Calculated properties

BaCaN4 (C2), -3% biaxial strain in the (001) plane / r2SCAN (remark: without LO-TO splitting) / top optical phonon: 1614 cm-1
Heusler VRu<sub>2</sub>Si, 5 GPa / r2SCAN (remark: not the ground state) / theoretical band gap: 0.00 eV
KHCl<sub>2</sub> (I4/mcm) / HSE06 / theoretical band gap: 6.89 eV
Nb<sub>3</sub>Mo (Fm-3m) / PET-MAD-S 1.6 (machine-learned potential) / longitudinal speed of sound in a polycrystal: 4.315 km/s / transverse speed of sound in a polycrystal: 1.826 km/s / elastic Debye temperature: 236.9 K; vs observed: Nb3Mo (alloy, Im-3m): Debye temperature 305 K (calorimetric, low-temperature specific heat)
La2O2Te (P-3m1) / PBEsol+SOC / hole mass (harmonic mean over directions): 0.486 m_e
La<sub>2</sub>Ni<sub>3</sub>Ge (P-6m2), +1% (0001) biaxial strain / MS0 / volume: 19.8 Å³/atom
MoPtS2Te2 (P3m1) / rVV10 / lowest optical phonon at the zone centre (negative if imaginary): 24.87 cm⁻¹
SiGe3S4 (Cm) / rVV10 / density: 3.219 g/cm³ / mean distance to the nearest neighbour: 2.238 Å / lattice constant a: 6.931 Å / lattice constant b: 8.381 Å / lattice constant c: 6.869 Å / β of the conventional cell: 104.6 °